According to r2SCAN meta-GGA, Ti₃Ru₂Ir (I4/mmm) (I4/mmm configuration, 56% heteroatomic pairs) has a density of 10.22 g/cm³, a mean distance to the nearest neighbour of 2.657 Å, a lattice constant a of 4.348 Å and a lattice constant c of 18.50 Å. At the r²SCAN+rVV10 level, ZrTiV₃Ir (R3m) shows a density of states within about 0.2 eV of the Fermi level of 0.492 states/eV per atom. According to DFT (PBEsol), TaRh2B4 (Immm) (on the lattice of TaCo2B4) has a bulk modulus of 524 GPa. According to r²SCAN+D3(BJ), C18H10Cl2O2S2 (P-1) (-3.6% uniaxial strain along [100], other dimensions held) has a mean distance to the nearest neighbour of 1.266 Å, a shortest distance from H to its first shell of neighbours of 1.080 Å and a longest distance from H to its first shell of neighbours of 1.091 Å. According to SevenNet-l3i5 (machine-learned potential), RuSb₄ (C222₁) has a lowest optical phonon at the zone centre (negative if imaginary) of 46.68 cm⁻¹. As measured, S (amorphous, glassy) has a bulk modulus of 7.9 GPa (273 K). According to PET-OMAD-S+D3(BJ) (machine-learned potential), S (C2221) has a bulk modulus of 20 GPa. When CaMoO4 (I41/a) is measured, the volume is 12.99 Å³/atom (298 K, diffraction). According to DFT-LDA, scheelite-type CaMoO4 (I41/a) has a volume of 12.1 Å³/atom. According to MS-B86bl, InAl₃SbAs₃ (P3m1) has a hole mass (harmonic mean over directions) of 0.227 m_e. According to r2SCAN meta-GGA, Sr₃PtAl₂InSb₂ (Amm2) has a volume of 27.0 Å³/atom. At the r2SCAN meta-GGA level, NiPdAuZn₃ (I4/mmm) ((110) plane strained biaxially by -1.5%) shows a computed band gap of 0.00 eV. At the MACE-MPA-0 (machine-learned potential) level, MnRu₄Si₃ (I4/mmm) shows an elastic Debye temperature of 551.2 K. At the r2SCAN meta-GGA level, Ge₄Si₅C₃ (Cm) shows a volume of 19.3 Å³/atom. According to DFT (PBEsol), In₅GaN₂As₄ (Cm) has a volume of 22.5 Å³/atom. According to HSEsol, Rh5Ni (Cmmm) (on the lattice of Rh5Pt) has a computed band gap of 0.00 eV. At the PET-OMat-S (machine-learned potential) level, Ta₂PdNiSi₄ (Pm) shows a bulk modulus of 165 GPa. In the lab, unstrained MgSe (zincblende, F-43m) shows a band gap of 4.0 eV. At the HSE06 hybrid DFT level, B4 MgSe (uniaxial strain ε = -0.75% along [112̄0]) shows a computed band gap of 3.67 eV.